DFT results

According to WC, ordered K<sub>2</sub>RbAu<sub>2</sub>Br<sub>0.5</sub>Cl<sub>0.5</sub> (space group No. 119) (remark: doubtful: it includes the strain energy of another functional's geometry) has an excess enthalpy over a mechanical mixture of I4/mmm Rb<sub>6</sub>Au<sub>4</sub>BrCl and I4/mmm K<sub>6</sub>Au<sub>4</sub>BrCl of 1.123 meV atom⁻¹.
According to DFT-PBEsol, tetragonal BaPdSiGe₂ (space group I4mm, #107) (+2% (100) biaxial strain) has a DOS within ~0.2 eV of E<sub>F</sub> of 0.376 states/eV per atom, a strain energy per atom of 6.641 meV atom⁻¹ and an average in-plane stress (σ<sub>xx</sub> + σ<sub>yy</sub>)/2 (tensile > 0) of 2.450 GPa.
According to PET-MAD-S 1.6 (machine-learned potential), Cs<sub>2</sub>SeF<sub>2</sub>Br<sub>2</sub>Cl<sub>2</sub> (space group No. 69) has a cell volume per atom of 30.4 Å^3/atom.
According to SevenNet-l3i5+D3(BJ) (machine-learned potential), RbK3Zn2As2H2 (space group Pm) (-2.4% uniaxial strain along [001]) has a cell volume per atom of 25.0 Å^3/atom.
According to DFT-PBEsol, Cs<sub>4</sub>BeSb<sub>2</sub> (space group No. 166) has a conduction-band effective mass of 0.29 mₑ.
At the DFT (LDA) level, ordered Rb<sub>0.5</sub>K<sub>0.5</sub>TlBr<sub>2</sub> (space group No. 10) shows a G<sub>Hill</sub> of 8.57 GPa, a modulus of elasticity (Hill average) of 22.74 GPa, a highest Gamma-point phonon wavenumber of the calculated cell of 125.5 cm⁻¹, a Poisson's ratio (Hill) of 0.328, a longitudinal sound speed in the polycrystalline material of 2.559 km/s and an aggregate shear-wave velocity V<sub>S</sub> of 1.296 km/s.
At the DFT-HSE06 level, CoHgC<sub>4</sub>N<sub>4</sub>Se<sub>3</sub>S (space group No. 1) (fixed CdHgC<sub>4</sub>N<sub>4</sub>Se<sub>3</sub>S cell) shows a largest local spin magnetic moment μ<sub>spin</sub> of 2.669 μ_B.
At the rVV10 level, Au2Br3Cl (space group Pm) (at 4 GPa) shows a cell volume per atom of 23.7 Å^3/atom.
According to DFT-PBEsol, Nb<sub>2</sub>Au (space group No. 129) has a basal-plane resistivity due to electron-phonon scattering at 300 K of 29.61 uOhm cm, a phonon-limited resistivity along the c axis at 300 K of 28.35 uOhm cm, an electron-phonon coupling constant λ of 0.867 and an electron mean free path (EMFP) at 300 K of 4.988 nm.
According to MACE-MPA-0 (machine-learned potential), NaSnP (space group No. 160) has a G<sub>Hill</sub> of 15.41 GPa, a modulus of elasticity (Hill average) of 40.01 GPa, a C<sub>11</sub> of 69.16 GPa, a C<sub>12</sub> of 17.48 GPa, a C<sub>13</sub> of 15.56 GPa and a C<sub>33</sub> of 61.99 GPa.
At the DFT-PBEsol level, CaCu<sub>2</sub>SiS<sub>4</sub> (space group No. 121) shows a formation enthalpy of -0.90 eV/atom.
According to DFT-r2SCAN, YTiInGa (space group No. 216) (fixed YScInGa cell) has a DOS within ~0.2 eV of E<sub>F</sub> of 0.609 states/eV per atom, an average Fermi velocity of 4.488 10⁵ m/s, an electron spin polarization in an energy window around E<sub>F</sub> of 30.23 % and a largest local spin magnetic moment μ<sub>spin</sub> of 1.581 μ_B.
According to DFT-PBEsol, Fe4Al3Ge (space group P4/mmm) has an aggregate shear-wave velocity V<sub>S</sub> of 4.097 km/s and a θ<sub>D</sub> from elastic constants of 601.1 K.
At the DFT-PBEsol level, Mo<sub>2</sub>TaSi<sub>3</sub> (space group No. 38) shows a cell volume per atom of 14.5 Å^3/atom.
According to DFT-PBEsol, WIr (space group No. 123) has a formation enthalpy of -0.29 eV/atom.
At the DFT-r2SCAN level, 1T-TiSe<sub>2</sub> (uniaxial strain ε = -1.2% along [1-100]) shows a DOS within ~0.2 eV of E<sub>F</sub> of 0.237 states/eV per atom and an average Fermi velocity of 3.467 10⁵ m/s.
Measurements on Bi2Te3 (R-3m) at ambient pressure find a smallest direct gap of 0.18 eV. According to HSE06+D3(BJ), α-Bi<sub>2</sub>Te<sub>3</sub> (at 6 GPa) has a computed E<sub>g</sub> (direct) of 0.553 eV.
At the DFT-HSE06 level, SrLaRu (space group No. 63) shows a lowest zone-center optical phonon frequency (negative if imaginary) of 32.79 cm⁻¹.
According to SOGGA, YSi2 (space group P6/mmm) (+1.6% uniaxial strain along [0001]) (remark: without LO-TO splitting) has a highest-frequency Γ mode without LO–TO splitting of 435 cm⁻¹.
In the lab, unstrained BaTiO3 (tetragonal, P4mm) shows a smallest direct gap of 3.05 eV (single crystal, 298 K, from k^2 extrapolation, optical absorption edge). At the evGW0@r2SCAN level, rhombohedral BaTiO<sub>3</sub> (+1.5% [11-20] uniaxial strain, lateral dimensions fixed) shows a computed E<sub>g</sub> (direct) of 4.804 eV.
At the DFT-r2SCAN level, Cs<sub>2</sub>MoOBr<sub>5</sub> (space group No. 107) (biaxially strained by -3% in the (001) plane) (remark: without LO-TO splitting) shows a highest-frequency Γ mode without LO–TO splitting of 974 cm⁻¹.
According to SevenNet-0+D3(BJ) (machine-learned potential), BeHg<sub>3</sub>S<sub>2</sub>Se<sub>2</sub> (space group No. 42) (biaxially strained by -1% in the (001) plane) has a lowest zone-center optical phonon frequency (negative if imaginary) of 21.29 cm⁻¹.
At the CHGNet 0.3.0 (machine-learned potential) level, Ti<sub>2</sub>AlN (space group No. 194) (remark: without LO-TO splitting) shows a highest-frequency Γ mode without LO–TO splitting of 541 cm⁻¹.
At the r2SCAN+D3(BJ) level, GaVO4 (space group F-43m) shows an ε<sub>s</sub> of 4.7.
At the r2SCAN+SOC level, RaBaSe<sub>2</sub> (space group No. 166) shows a computed E<sub>g</sub> (direct) of 2.438 eV.
Measurements on ScVO4 (I41/amd) find a bulk modulus of 178 GPa (zircon, 300 K, high-pressure powder XRD). At the DFT-r2SCAN level, zircon ScVO<sub>4</sub> shows a K<sub>0</sub> of 164 GPa.
According to DFT-PBEsol, Ga2Al3P2Sb3 (space group R3m) (remark: doubtful) has a c-axis lattice thermal conductivity at 300 K of 13.12 W m-1 K-1.
At the DFT-r2SCAN level, CsPdO<sub>6</sub>Cl (space group No. 149) (remark: doubtful: two programs disagree under PBEsol) shows a harmonic mean of the directional hole effective masses of 3.925 mₑ.
According to DFT-PBEsol, NbCo<sub>2</sub>B<sub>2</sub> (space group No. 139) has a ρ(300 K) of 12.8 uOhm cm.
At the LAK level, La<sub>3</sub>Al<sub>4</sub>Ge<sub>2</sub> (space group No. 189) shows a formation enthalpy of -0.59 eV/atom.
According to DFT-r2SCAN, Ti<sub>2</sub>WAl (space group No. 123) has a cell volume per atom of 16.1 Å^3/atom.
According to LDA (VWN), Sc<sub>3</sub>Bi<sub>2</sub>Se (space group No. 71) has a DOS within ~0.2 eV of E<sub>F</sub> of 0.452 states/eV per atom.